monoclinic Ag₂HgSiSTe₃ (space group No. 8) was studied in rev-vdW-DF2, where its volume equals 30 Å³/atom.
Experimentally, unstrained TaNO (P21/c) has a volume of 10.66 Å³/atom (diffraction). Within DFT-PBEsol, β-TaNO (biaxial ε∥ = -1%, (001) plane) is found to have a volume of 10 Å³/atom.
Within LAK, trigonal ordered Sn₀.₅Ge₀.₅ (space group No. 156) is found to have a volume of 31 Å³/atom.
Within PET-OMat-S (machine-learned potential), TaAs (space group I41md) is found to have a volume of 18 Å³/atom.